monoclinic titanium molybdenum chloride TiMoCl6 (C2, No. 5) / r²SCAN+U+rVV10 / site magnetic moment (max.): 2.13 μ_B / magnetic polarization J: 0.12 T
monoclinic lanthanum manganese ruthenium oxide La2MnRuO6 (P2_1/c, No. 14) / DFT-r2SCAN (remark: the magnetic order is undecided) / site magnetic moment (max.): 3.31 μ_B / magnetic polarization J: 0.28 T / absolute DOS spin polarization at EF: 100 % / magnetic energy difference ΔE = E_other − EFM (lowest-energy other order): -12 meV per magnetic atom
rhombohedral silver rhenium iodide Ag2ReI6 (R-3, No. 148) / r²SCAN+rVV10 / site magnetic moment (max.): 2.02 μ_B / magnetic polarization J: 0.00 T / magnetic energy difference ΔE = E_other − EFM (lowest-energy other order): -37 meV per magnetic atom
FeBr2F (Immm) / r²SCAN+U+rVV10 / site magnetic moment (max.): 3.82 μ_B / magnetic polarization J: 0.00 T / magnetic energy difference ΔE = E_other − EFM (lowest-energy other order): -57 meV per magnetic atom
orthorhombic MnNa2Br2Cl2 (Cmmm, No. 65) / DFT-r2SCAN / site magnetic moment (max.): 4.46 μ_B / magnetic polarization J: 0.00 T / magnetic energy difference ΔE = E_other − EFM (lowest-energy other order): -1 meV per magnetic atom
hexagonal MoTaTe2Se2 (P-6m2, No. 187) / r²SCAN+rVV10 / site magnetic moment (max.): 0.38 μ_B / magnetic polarization J: 0.06 T / absolute DOS spin polarization at EF: 38 % / magnetic energy difference ΔE = E_other − EFM (lowest-energy other order): 0.0 meV per magnetic atom
orthorhombic barium iron sulfide BaFe2S3 (Amm2, No. 38) / r²SCAN+rVV10 / site magnetic moment (max.): 3.08 μ_B / magnetic polarization J: 0.00 T / magnetic energy difference ΔE = E_other − EFM (lowest-energy other order): -205 meV per magnetic atom [experiment: BaFe2S3 (orthorhombic Cmcm spin ladder): ordered moment 1.29 μB (for Fe, neutron diffraction)]
NaGdSiSe4 (Pnma) / DFT-r2SCAN / site magnetic moment (max.): 6.99 μ_B / magnetic polarization J: 0.00 T / magnetic energy difference ΔE = E_other − EFM (lowest-energy other order): -1 meV per magnetic atom
cubic barium scandium uranium oxide Ba2ScUO6 (Fm-3m, No. 225) / r²SCAN+U (remark: the magnetic order is undecided) / site magnetic moment (max.): 0.89 μ_B / magnetic polarization J: 0.08 T / magnetic energy difference ΔE = E_other − EFM (lowest-energy other order): 0.0 meV per magnetic atom
NiRuSbO6 (P42nm) / r²SCAN+U / site magnetic moment (max.): 1.62 μ_B / magnetic polarization J: 0.12 T / absolute DOS spin polarization at EF: 34 % / magnetic energy difference ΔE = E_other − EFM (lowest-energy other order): -66.2 meV per magnetic atom
tetragonal UPtCsNSe (P4/nmm, No. 129) / DFT-PBE / site magnetic moment (max.): 1.21 μ_B / magnetic polarization J: 0.14 T / absolute DOS spin polarization at EF: 74 % / magnetic energy difference ΔE = E_other − EFM (lowest-energy other order): 0.0 meV per magnetic atom
monoclinic CoLi4TeO6 (C2, No. 5) / r²SCAN+U (remark: the magnetic order is undecided) / site magnetic moment (max.): 2.60 μ_B / magnetic polarization J: 0.31 T / magnetic energy difference ΔE = E_other − EFM (lowest-energy other order): 0.0 meV per magnetic atom
LiMoO2 (R-3m) / r²SCAN+U+rVV10 / site magnetic moment (max.): 1.67 μ_B / magnetic polarization J: 0.00 T / magnetic energy difference ΔE = E_other − EFM (lowest-energy other order): -247 meV per magnetic atom
Eu2Cr5O10 (P-1) / DFT-r2SCAN (remark: the magnetic order is undecided) / site magnetic moment (max.): 6.31 μ_B / magnetic polarization J: 0.56 T / absolute DOS spin polarization at EF: 100 % / magnetic energy difference ΔE = E_other − EFM (lowest-energy other order): -37 meV per magnetic atom
tetragonal manganese niobium oxide MnNbO4 (P-42_1m, No. 113) / DFT-r2SCAN / site magnetic moment (max.): 3.31 μ_B / magnetic polarization J: 0.00 T / magnetic energy difference ΔE = E_other − EFM (lowest-energy other order): -1.6 meV per magnetic atom
hexagonal Fe-Ir compound FeIr (P-6m2, No. 187) / DFT-r2SCAN / site magnetic moment (max.): 2.97 μ_B / magnetic polarization J: 0.00 T / absolute DOS spin polarization at EF: 0.0 % / magnetic energy difference ΔE = E_other − EFM (lowest-energy other order): -216 meV per magnetic atom
hexagonal Mn-Ni-In compound MnNi4In (P6_3mc, No. 186) / DFT-r2SCAN / site magnetic moment (max.): 3.96 μ_B / magnetic polarization J: 0.90 T / absolute DOS spin polarization at EF: 61 % / magnetic energy difference ΔE = E_other − EFM (lowest-energy other order): 10 meV per magnetic atom
monoclinic lead copper oxide PbCu2O3 (C2/c, No. 15) / DFT-r2SCAN / site magnetic moment (max.): 0.61 μ_B / magnetic polarization J: 0.00 T / magnetic energy difference ΔE = E_other − EFM (lowest-energy other order): -20 meV per magnetic atom
monoclinic silver copper fluoride AgCuF4 (P2_1/c, No. 14) / r²SCAN+rVV10 / site magnetic moment (max.): 1.01 μ_B / magnetic polarization J: 0.33 T / absolute DOS spin polarization at EF: 100 % / magnetic energy difference ΔE = E_other − EFM (lowest-energy other order): 16 meV per magnetic atom
orthorhombic Re-Co-Os compound ReCoOs (Ama2, No. 40) / DFT-r2SCAN / site magnetic moment (max.): 1.21 μ_B / magnetic polarization J: 0.00 T / absolute DOS spin polarization at EF: 0.0 % / magnetic energy difference ΔE = E_other − EFM (lowest-energy other order): -13 meV per magnetic atom
tetragonal sodium magnesium cobalt hydride NaMgCoH4 (I4mm, No. 107) / DFT-r2SCAN / site magnetic moment (max.): 1.29 μ_B / magnetic polarization J: 0.00 T / magnetic energy difference ΔE = E_other − EFM (lowest-energy other order): -42 meV per magnetic atom
tetragonal rubidium chromium vanadium chloride Rb2CrVCl6 (I4/m, No. 87) / r²SCAN+U+rVV10 / site magnetic moment (max.): 3.44 μ_B / magnetic polarization J: 0.00 T / magnetic energy difference ΔE = E_other − EFM (lowest-energy other order): -10 meV per magnetic atom
tetragonal copper chromium zirconium selenide CuCrZrSe4 (P4_122, No. 91) / r²SCAN+rVV10 / site magnetic moment (max.): 2.89 μ_B / magnetic polarization J: 0.00 T / magnetic energy difference ΔE = E_other − EFM (lowest-energy other order): -2 meV per magnetic atom
orthorhombic manganese iron nickel arsenide MnFeNiAs (Cmcm, No. 63) / DFT-r2SCAN (remark: the magnetic order is undecided) / site magnetic moment (max.): 3.84 μ_B / magnetic polarization J: 0.73 T / absolute DOS spin polarization at EF: 6 % / magnetic energy difference ΔE = E_other − EFM (lowest-energy other order): -31 meV per magnetic atom